tetragonal Ti$_{2}$NbBi (P4/mmm, no. 123); HSE12s (remark: without LO-TO splitting); ω$_{max}$(Γ) 261 cm^-1
rhombohedral BaIrGe$_{2}$ (R-3m, no. 166); PBEsol; lowest optical phonon frequency at Γ (imaginary shown as negative) 63.16 cm^-1
cubic MgYPdAu (F-43m, no. 216); LDA+SOC; density of states within about 0.2 eV of the Fermi energy 0.552 states/eV per atom; ⟨v$_{F}$⟩ 6.365 10⁵ m/s
roquesite (copper indium disulfide), +3% biaxial strain in the (001) plane; PET-MAD-S 1.6 (machine-learned potential); lowest optical phonon frequency at Γ (imaginary shown as negative) 68.68 cm^-1
orthorhombic SnSi$_{11}$ (Pmm2, no. 25); PBEsol (remark: doubtful: the gap is so narrow that the bands may be crossed or inverted); calculated minimum direct energy gap 0.175 eV
rhombohedral ordered Sn$_{1.5}$Ge$_{1.5}$C$_{2}$ (R3m, no. 160); HSE06; density of states within about 0.2 eV of the Fermi energy 0.226 states/eV per atom
triclinic ordered TiSnTe$_{1.5}$S$_{0.5}$Se$_{2}$ (P1, no. 1); optPBE-vdW (remark: doubtful: the gap is so narrow that the bands may be crossed or inverted); calculated minimum direct energy gap 0.336 eV
orthorhombic Ti$_{4}$N$_{3}$O (Cmmm, no. 65), on the lattice of Zr4N3O; r2SCAN+SOC; density of states within about 0.2 eV of the Fermi energy 0.476 states/eV per atom
rhombohedral In$_{4}$Al$_{3}$As$_{2}$Sb$_{5}$ (R3m, no. 160), +2% uniaxial strain along [0001]; r2SCAN+rVV10; calculated band-gap energy 0.00 eV
rhombohedral ZnAlAsSe (R3m, no. 160), -1.5% biaxial strain in the (0001) plane; BEEF-vdW; calculated band-gap energy 1.34 eV
MoP (P-6m2); HSE06; mean atomic volume 14.1 Å³/atom; vs experimental value: volume = 14.35 Å³/atom (diffraction)
cubic WRu$_{2}$Zn (Fm-3m, no. 225), at 10 GPa; PBEsol+DMFT; largest paramagnetic-state d-shell local moment at long times 0.000 Bohr magnetons; maximum equal-time d-shell moment 1.453 Bohr magnetons; mass enhancement factor 1.063
tetragonal BaAl$_{2}$Se$_{4}$ (I4/m, no. 87); r2SCAN; lowest optical phonon frequency at Γ (imaginary shown as negative) -51.44 cm^-1
hexagonal Ca$_{2}$PdAuP$_{2}$ (P-6m2, no. 187); vdW-DF-cx; mean atomic volume 20.0 Å³/atom
orthorhombic ordered GaP$_{0.5}$Sb$_{0.5}$ (Pmc2$_{1}$, no. 26); HSE06; crystal density 4.984 g cm⁻³; mean nearest-neighbour distance 2.444 Å; lattice parameter a 4.085 Å; b-axis length 7.082 Å; c-axis lattice parameter 6.730 Å; ⟨d$_{NN}$⟩ (Ga site, 4-fold coordination) 2.514 Å
trigonal Mg$_{2}$SCl$_{2}$ (P-3m1, no. 164); rev-vdW-DF2; calculated minimum direct energy gap 4.141 eV
TaNiP (P63/mmc); HSE06; bulk modulus 249 GPa
rhombohedral Be$_{2}$Zn$_{3}$Se$_{4}$Te (R3m, no. 160); r2SCAN (remark: without LO-TO splitting); ω$_{max}$(Γ) 536 cm^-1
orthorhombic ZnBiInS$_{4}$ (Imma, no. 74); PET-MAD-S 1.6+D3(BJ) (machine-learned potential); heat of formation -0.74 eV per atom
rhombohedral Sc$_{3}$Ga$_{2}$Al$_{2}$N$_{7}$ (R-3m, no. 166); HSE06; heat of formation -1.24 eV per atom
tetragonal BaPtZn$_{2}$Ge (I4mm, no. 107); r2SCAN; bulk resistivity at room temperature 25.0 μΩ·cm
LiNCO (R-3); PBEsol; total (electronic + ionic) dielectric constant 7.4
monoclinic CuC$_{4}$N$_{2}$H$_{4}$Cl$_{2}$ (C2/m, no. 12), at 6 GPa; vdW-DF; maximum spin magnetic moment on a single atom 0.490 Bohr magnetons
tetragonal zirconium orthogermanate (I-4m2, no. 119); AK13; effective mass of electrons 0.66 m0
tetragonal RhAg$_{2}$Zn$_{4}$ (I4/mmm, no. 139); sX-LDA; density of states within about 0.2 eV of the Fermi energy 0.243 states/eV per atom
trigonal ZrPt$_{2}$S$_{2}$Se$_{4}$ (P3m1, no. 156); r2SCAN+D3(BJ) (remark: without LO-TO splitting); ω$_{max}$(Γ) 325 cm^-1
C54 titanium disilicide; PBEsol; density of states within about 0.2 eV of the Fermi energy 0.366 states/eV per atom; unscreened plasma energy averaged over polarisation directions 5.131 eV; direction-averaged ρλ 12.23 10⁻¹⁶ Ω m²; vs experimental value: plasma energy = 4.2 eV (Drude fit to optical constants)
AsSb3Se4Te2 (Pm); PET-OMat-S+D3(BJ) (machine-learned potential); lowest optical phonon frequency at Γ (imaginary shown as negative) 34.66 cm^-1
cubic Cs$_{2}$SrCdBr$_{6}$ (Fm-3m, no. 225); PBEsol; effective mass of electrons 0.30 m0
monoclinic MgZn$_{5}$S$_{2}$Te$_{4}$ (Cm, no. 8); HISS; transverse elastic wave velocity in the polycrystal 2.326 km/s; θ$_{D}$ from the mean sound velocity 261.4 K
tetragonal CsLiSe (P4/nmm, no. 129); PBEsol; mean atomic volume 28.1 Å³/atom
tetragonal YGaGe$_{2}$ (P4/mmm, no. 123); HSE06; calculated band-gap energy 0.00 eV